First-principles data

Task: estimate the M06-2X result for cadmium zinc mercury telluride (Cd2ZnHgTe4) (No. 25).
Answer: theoretical energy gap 3.47 eV

Q: What does r2SCAN+rVV10 give for In5AlP3Sb3 (Amm2)?
A: The DOS near EF (about ±0.4 eV) is 0.341 states/eV per atom.

Q: What does PBEsol give for HgSe (I4/mmm)?
A: The DOS near EF (about ±0.2 eV) is 0.464 states/eV per atom and the Fermi velocity averaged over the Fermi surface is 7.427 10⁵ m/s.

Q: What does rVV10 give for C11H17NSe3 (No. 1)?
A: The volume is 10.3 Å³/atom.

Q: What does HSE06+BSE give for C6Br8O4 (P-1) (at 3 GPa)?
A: The ground-state direct-exciton binding energy is 1.571 eV and the energy of the first bright exciton is 2.326 eV.

Task: estimate the GLLB-SC result for barium strontium lead sulfide (Ba2SrPbS4) (No. 10) (in the Ba2SrCaS4 lattice) (remark: doubtful).
Answer: direction-averaged hole mass mh (harmonic mean) 0.610 m₀

Q: What does r²SCAN give for the La-Ni-Zn compound La2NiZn3 (No. 25)?
A: The volume is 21.9 Å³/atom.

Q: What does r²SCAN give for a sheet of S1 Se3 Sn1 Zr1 (uniaxially strained in-plane by +1%, normal to a shortest lattice vector)?
A: The unit-cell parameter a is 3.761 Å, the b-axis lattice constant is 6.773 Å, the average nearest-neighbor distance is 2.582 Å, the vertical distance between the top and bottom atoms is 3.106 Å, the longest Sn bond length in the first coordination shell is 3.147 Å and the in-plane transverse strain is -0.270 %.

Task: estimate the r²SCAN result for Co3 Ge2 Ni3 Si2 (No. 8).
Answer: volume 12.1 Å³/atom

Task: estimate the r2SCAN+D3(BJ) result for S1 Se5 Sn1 Zr2 (No. 8) (ε_biax = -0.8% in the (001) plane).
Answer: unit-cell parameter a 6.525 Å, b-axis lattice constant 11.24 Å, unit-cell edge length c 6.233 Å, crystallographic density Dx 5.289 g cm⁻³, average nearest-neighbor distance 2.628 Å and smallest first-neighbour distance of sulfur 2.534 Å

Q: What does PBEsol give for the Co-Pt-Ni-Al compound Co2Pt2NiAl (No. 12) (uniaxial [001] strain of -1.5%)?
A: The theoretical energy gap is 0.00 eV.

Q: What does HSE06 give for the Li-Ti-Pt compound LiTiPt2 (No. 123)?
A: The DOS near EF (about ±0.2 eV) is 0.310 states/eV per atom and the Fermi velocity averaged over the Fermi surface is 7.376 10⁵ m/s.

Q: What does WC give for Mn2B (I4/mcm) (+3% uniaxial strain along [100])?
A: The DOS near EF (about ±0.2 eV) is 0.798 states/eV per atom.

Task: estimate the PBEsol result for Y2Mn3CoSn4 (P-4m2).
Answer: volume 19.6 Å³/atom

Task: estimate the PBEsol result for mercury aluminum oxide (HgAl2O4) (No. 111) (remark: without LO-TO splitting).
Answer: ω_max(Γ) 739 cm-1

Task: estimate the MACE-MPA-0 (machine-learned potential) result for calcium yttrium telluride (Ca2YTe3) (No. 164).
Answer: frequency of the lowest Γ-point optical mode (negative values denote imaginary frequencies) 65.79 cm-1

Task: estimate the PBEsol result for scandium ruthenium nickel germanide (ScRuNiGe2) (No. 119).
Answer: DOS near EF (about ±0.2 eV) 0.517 states/eV per atom

Q: What does PBEsol give for MgCdHg4S6 (Cm) (+1.6% uniaxial strain along [100], other dimensions held)?
A: The effective mass of electrons is 0.05 m₀.

Q: What does r²SCAN give for hexagonal palladium silicide ((10-10) biaxial strain, ε∥ = +2%, ε⊥ = 0)?
A: The average nearest-neighbor distance is 2.479 Å, the smallest first-neighbour distance of silicon is 2.427 Å and the longest Si bond length in the first coordination shell is 2.752 Å.

Q: What does PBEsol give for the Mg-Ni-Ag compound Mg2NiAg (No. 225)?
A: The theoretical energy gap is 0.00 eV.

Task: estimate the r²SCAN result for the Ni-Sn-Bi compound Ni2SnBi (No. 156).
Answer: DOS near EF (about ±0.4 eV) 0.518 states/eV per atom

Task: estimate the TM result for samarium zinc germanide (SmZn2Ge2) (No. 139).
Answer: magnetic moment per atom 1.18 μB per atom

Q: What does CHGNet 0.3.0 (machine-learned potential) give for YNiCuZn (R3m) (-1% uniaxial strain along [11-20])?
A: The strain-induced change in total energy is 0.311 meV atom⁻¹ and the uniaxial normal stress (compression negative) is -0.567 GPa.

When CoSnF6 (R-3) is measured, the volume is 13.65 Å³/atom (diffraction).
Q: What does PBEsol give for CoSnF6 (I4/m) (spins ferromagnetic)?
A: The volume is 14.9 Å³/atom.

Q: What does LDA give for the Ti-Zn-Al compound TiZnAl (No. 194) (uniaxial [1-100] strain of +1%)?
A: The volume is 14.7 Å³/atom.

Task: estimate the TM result for iron gallium silicide (Fe5Ga2Si) (No. 139) (ε_biax = +1.5% in the (001) plane).
Answer: magnetic moment per atom 0.29 μB per atom

Q: What does PBEsol give for CuSnSb2 (I-42d)?
A: The second-order elastic constant C33 is 63.45 GPa, the second-order elastic constant C44 is 10.42 GPa and the Poisson's ratio νH in the Hill approximation is 0.429.

Q: What does RPA@PBEsol give for the Ta-Ru-Cu compound TaRuCu4 (No. 216) (remark: doubtful: it includes the strain energy of another functional's geometry)?
A: The ΔHf is -0.02 eV/atom.

Q: What does HSE06 give for cobalt gallium selenide (Co2Ga2Se5) (No. 164) (P = 1.5 GPa)?
A: The theoretical energy gap is 0.00 eV.

Q: What does r2SCAN+D3(BJ) give for C4 F6 (No. 166) (P = 4.5 GPa) (remark: doubtful)?
A: The effective mass of electrons is 3.42 m₀.

Q: What does HSE06 give for Hg1 Mg3 S1 Te3 (No. 160)?
A: The volume is 31.2 Å³/atom.

Q: What does PBEsol give for the Au-In compound Au5In (No. 155)?
A: The frequency of the lowest Γ-point optical mode (negative values denote imaginary frequencies) is 43.56 cm-1.